Measurements on unstrained Cd2O7V2 (P-1) find a volume of 12.79 Å³/atom (296 K, diffraction). Within GGA-PBE, thortveitite-type Cd<sub>2</sub>O<sub>7</sub>V<sub>2</sub> (ε<sub>biax</sub> = -2.4% in the (001) plane) is found to have a volume per atom of 14.3 Å³ per atom.
tetragonal HIKLi (space group P4mm) (ε<sub>biax</sub> = -1.5% in the (100) plane) was studied in GGA-PBE, where its volume per atom equals 27.5 Å³ per atom.
Within GGA-PBEsol, orthorhombic Al<sub>3</sub>GaSb<sub>4</sub> (space group Pmm2) (2 GPa) is found to have a volume per atom of 26.2 Å³ per atom.
NaAsF6 (space group Fm-3m) was studied in GGA-PBEsol, where its volume per atom equals 17.0 Å³ per atom.
Within GFN1-xTB (tight binding), rhombohedral Co<sub>4</sub>GeSi<sub>3</sub> (space group R3) is found to have a volume per atom of 11.6 Å³ per atom.
Experimentally, InN (P63mc) has a volume of 15.39 Å³/atom (diffraction). InN (space group F-43m) was studied in GFN1-xTB (tight binding), where its volume per atom equals 17.4 Å³ per atom.
Experimentally, Pb (Fm-3m) has a volume of 30.32 Å³/atom (diffraction). bcc Pb was studied in PET-OMAD-S (machine-learned potential), where its volume per atom equals 29.9 Å³ per atom.
Measurements on HfN (Fm-3m) find a volume of 11.53 Å³/atom (diffraction). hexagonal HfN (space group P6<sub>3</sub>/mmc) was studied in SevenNet-0 (machine-learned potential), where its volume per atom equals 12.0 Å³ per atom.
In the lab, Sn (Fd-3m) shows a volume of 34.19 Å³/atom (diffraction). Within GFN1-xTB (tight binding), alpha-Sn (space group Fd-3m) is found to have a volume per atom of 34.4 Å³ per atom.
tetragonal GePSbZn<sub>2</sub> (space group P4mm) (3 GPa) was studied in MACE-MPA-0 (machine-learned potential), where its volume per atom equals 21.2 Å³ per atom.
Within GGA-PBEsol, BaSrTi2O6 (space group P4mm) (-1.6% uniaxial strain along [110]) is found to have a volume per atom of 12.2 Å³ per atom.
trigonal HfIP (space group P3m1) was studied in LDA, where its volume per atom equals 25.2 Å³ per atom.